First-principles data

crystal  space group  case  method  unit cell dimension a [Å]  b [Å]  lattice constant c [Å]  volumetric mass density [g cm⁻³]  average nearest-neighbor distance [Å]  experiment
MnSbSe₂I  C2/m  treated as non-magnetic  GGA-PBE  13.50  3.827  9.302  6.389  2.546  MnSbSe2I (C2/m): a = 13.319, b = 4.036, c = 10.105 Å (153 K, X-ray diffraction, on the paper's own axes)